First-principles data

RuIrGe2 [No. 123] (on the lattice of RuNiGe2) was studied in PBEsol, where its N(E) within ~0.2 eV of EF equals 0.612 states/eV per atom, its average vF equals 4.027 10⁵ m/s, its Drude plasma energy ħω_p averaged over directions equals 6.761 eV, its Drude plasma frequency for light polarized in the basal plane equals 6.775 eV, its intraband plasma frequency ωp (E ∥ c) equals 6.733 eV and its directionally averaged resistivity–mean free path product equals 8.350 10⁻¹⁶ Ω m².
Within HISS, CdThF6 [Fm-3m] is found to have an average volume per atom of 22.1 Å³/atom.
Within LDA, Mg2Pd [P-3m1] is found to have a N(E) within ~0.2 eV of EF of 0.363 states/eV per atom.
KCO2H [No. 63] was studied in r2SCAN, where its E_f equals -1.40 eV per atom. In experiments on KCO2H (Cmcm), the formation enthalpy is -679.7 kJ/mol, or -1.409 eV/atom (298.15 K, critically evaluated thermochemical data).
Mg2SiGeO6 [C2/m] was studied in vdW-DF-C09, where its average volume per atom equals 8.8 Å³/atom.
tiemannite (HgSe) was studied in PBEsol (remark: without LO-TO splitting), where its highest-frequency Γ mode without LO–TO splitting equals 124 cm-1. Experiment gives HgSe (F-43m) a highest zone-centre phonon of 132 cm⁻¹ (far-infrared reflectivity).
orthorhombic Ba2In2O5 (+2.4% uniaxial strain along [100]) was studied in r2SCAN, where its average volume per atom equals 17.1 Å³/atom. Experimentally, unstrained Ba2In2O5 (Ima2) has a volume of 16.97 Å³/atom (diffraction).
Fr3TeSe [No. 174] was studied in PBEsol, where its hole eff. mass (directional harmonic avg.) equals 1.032 m_e, its G_Hill equals 6.12 GPa, its Young's modulus E in the Hill approximation equals 15.91 GPa, its elastic tensor component C11 equals 20.89 GPa, its elastic tensor component C12 equals 10.55 GPa and its elastic tensor component C13 equals 9.56 GPa.
Within r2SCAN, Ba4N2HBr [No. 166] (+0.75% biaxial strain in the (0001) plane) is found to have a strain perpendicular to the (0001) plane of -0.542 %.
ReMo2S3Se2Te [No. 8] was studied in HSE06+D3(BJ), where its E_f equals -0.62 eV per atom.
NbCu3 [P63/mmc] was studied in HSE06, where its computed band gap equals 0.00 eV.
CaPtSn [No. 129] was studied in HSE06 (remark: without LO-TO splitting), where its highest-frequency Γ mode without LO–TO splitting equals 197 cm-1.